Simulation summary

DFT (r2SCAN) predicts that Ca2 Mo1 O8 Se1 (space group I-4) has a mean atomic volume of 12.7 Å3/atom.
DFT (r2SCAN) predicts that Br1 Cu3 I2 (space group Imm2) has a mean atomic volume of 25.7 Å3/atom.
DFT (r2SCAN) predicts that C3 Ta2 V2 (space group R3m) has a mean atomic volume of 11.1 Å3/atom.
MS-B86bl gives L12 TiIr3 (space group Pm-3m) (at 8 GPa) a mean atomic volume of 13.8 Å3/atom. Experiment gives TiIr3 (Pm-3m) at ambient pressure a volume of 14.21 Å³/atom (diffraction).
LAK gives C7 Si1 (space group P-4m2) a mean atomic volume of 6.8 Å3/atom.
optPBE-vdW predicts that Ti2InN (space group R3m) has a mean atomic volume of 14.7 Å3/atom.
rev-vdW-DF2 predicts that ordered GaSe0.75S0.25 (space group P3m1) has a mean atomic volume of 24.1 Å3/atom.
r2SCAN+D3(BJ) predicts that ordered Cd0.75Hg0.25S (space group Pm-3m) has a mean atomic volume of 20.2 Å3/atom.
DFT (r2SCAN) predicts that ordered Na0.25Li0.75AuBr2 (space group R-3m) (+2.4% (0001) biaxial strain) has a mean atomic volume of 28.8 Å3/atom.
DFT (r2SCAN) predicts that CdSiSbAs (space group I212121) has a mean atomic volume of 27.1 Å3/atom.
DFT (r2SCAN) gives Mg1 Pd2 Zr1 (space group I-4m2) a mean atomic volume of 17.6 Å3/atom.
hybrid DFT (HSE06) predicts that Ag1 Al1 Cd2 Se4 (space group Cm) (+3% strain applied along the [100] axis) has a mean atomic volume of 27.2 Å3/atom.